Calculated properties

vdW-DF2 predicts that Sn8Ni in P-62m, no. 189 has a DOS near E_F (about ±0.2 eV) of 0.559 states/eV per atom. LDA predicts that Pd2RuSi4 in R-3m, no. 166 has a DOS near E_F (about ±0.2 eV) of 0.366 states/eV per atom. LDA gives Sb2Se3 in R-3m (at 2 GPa) (remark: doubtful) a DOS near E_F (about ±0.2 eV) of 0.451 states/eV per atom. Measurements on Fe3Ge (Pm-3m) find an ordered moment of 2.2 μB (for Fe, by magnetisation measurements). PBEsol gives Fe3Ge in Pm-3m, no. 221 (parallel spin alignment) a DOS near E_F (about ±0.2 eV) of 0.776 states/eV per atom, an average band velocity magnitude at E_F of 2.260 10⁵ m/s, a spin polarisation in the vicinity of the Fermi level of -64.24 % and a largest local spin magnetic moment μ_spin of 2.098 μ_B. HSE06 predicts that Pt2ZrSi2 in I4/mmm, no. 139 (lattice parameters set to ZrNi2Si2 values) has a DOS near E_F (about ±0.2 eV) of 0.342 states/eV per atom. HISS gives Ir2Ti3Ta3 in R32, no. 155 a DOS near E_F (about ±0.2 eV) of 0.506 states/eV per atom. AM05 gives FeRhSr2Si2 in P-4m2, no. 115 a DOS near E_F (about ±0.2 eV) of 0.729 states/eV per atom. When unstrained NiLa2O4 (phase not stated) is measured, the ordered moment is 1.68 μB (for Ni, neutron diffraction). PBEsol predicts that NiLa2O4 in I4/mmm, no. 139 (ε_biax = +2% in the (001) plane, all other strains zero) has a DOS near E_F (about ±0.2 eV) of 0.273 states/eV per atom, a spin polarisation in the vicinity of the Fermi level of -50.85 % and a largest local spin magnetic moment μ_spin of 0.422 μ_B. r²SCAN predicts that Y4As3Bi in Cmmm, no. 65 (lattice parameters set to Y4Sb3Bi values) has a DOS near E_F (about ±0.2 eV) of 0.069 states/eV per atom. r²SCAN predicts that LiNi2Mn in Fm-3m, no. 225 (remark: doubtful) has a DOS near E_F (about ±0.2 eV) of 0.434 states/eV per atom. PBEsol gives BaVS3 in Pm-3m a DOS near E_F (about ±0.2 eV) of 0.549 states/eV per atom and a spin polarisation in the vicinity of the Fermi level of 19.47 %. r²SCAN gives VTi5 in Amm2, no. 38 a DOS near E_F (about ±0.2 eV) of 1.129 states/eV per atom. r2SCAN+SOC predicts that Zr2Te in P6_3/mmc, no. 194 has a DOS near E_F (about ±0.2 eV) of 0.439 states/eV per atom. PBEsol predicts that AlCo5 in P-62m, no. 189 has a DOS near E_F (about ±0.2 eV) of 1.277 states/eV per atom, a spin polarisation in the vicinity of the Fermi level of -63.32 %, a largest local spin magnetic moment μ_spin of 1.383 μ_B, a magnetocrystalline anisotropy energy (positive for an easy axis) of 0.002 meV atom⁻¹, a MAE per unit volume (positive for easy-axis anisotropy) of 0.035 MJ/m³ and an orbital magnetic moment μ_L of the most magnetic species of 0.067 μ_B. v2-sregTM predicts that Si2HfVN4 in R3m, no. 160 has a DOS near E_F (about ±0.2 eV) of 0.375 states/eV per atom, a spin polarisation in the vicinity of the Fermi level of 8.02 % and a largest local spin magnetic moment μ_spin of 1.064 μ_B. PBEsol gives AlCu4Co2 in R3m, no. 160 a DOS near E_F (about ±0.2 eV) of 0.646 states/eV per atom, a spin polarisation in the vicinity of the Fermi level of -44.90 % and a largest local spin magnetic moment μ_spin of 1.627 μ_B. PBEsol gives Nb2SrBaO6 in Imm2, no. 44 (lattice parameters set to BaSrTi2O6 values) a DOS near E_F (about ±0.2 eV) of 0.210 states/eV per atom. r²SCAN gives Al2CoRh in Fm-3m, no. 225 a DOS near E_F (about ±0.2 eV) of 0.338 states/eV per atom, an average band velocity magnitude at E_F of 4.040 10⁵ m/s, a G_Hill of 110.2 GPa, an E_Hill of 280.3 GPa, an elastic stiffness coefficient c11 of 315.6 GPa and an elastic stiffness coefficient c12 of 150.2 GPa. rev-vdW-DF2 predicts that Zn4RuLa in F-43m, no. 216 has a DOS near E_F (about ±0.2 eV) of 0.612 states/eV per atom. HSE06 predicts that Co3RuGe3Si in R3, no. 146 has a DOS near E_F (about ±0.2 eV) of 0.127 states/eV per atom, a spin polarisation in the vicinity of the Fermi level of 100 % and a largest local spin magnetic moment μ_spin of 1.230 μ_B. r2SCAN+SOC predicts that Hf4ZrAg5 in P4/mmm (remark: doubtful) has a DOS near E_F (about ±0.2 eV) of 0.967 states/eV per atom. LDA gives Ti6CuTeSe in P-6 a DOS near E_F (about ±0.2 eV) of 0.739 states/eV per atom. OFR2 predicts that MgCo4Ga3 in R-3m has a DOS near E_F (about ±0.2 eV) of 0.320 states/eV per atom. r²SCAN gives SnCd6Ag in P4/mmm, no. 123 (remark: doubtful) a DOS near E_F (about ±0.2 eV) of 0.315 states/eV per atom.